Calculated properties

| formula | space group | measured | functional | result |
|---|---|---|---|---|
| MoSi2-type Al<sub>2</sub>Os | - | - | r2SCAN meta-GGA | net magnetic moment μ 0.00 Bohr magnetons per atom |
| aluminum phosphate | #82 | volume 12.94 Å³/atom (diffraction) | r2SCAN meta-GGA | V/N 15.4 A^3/atom |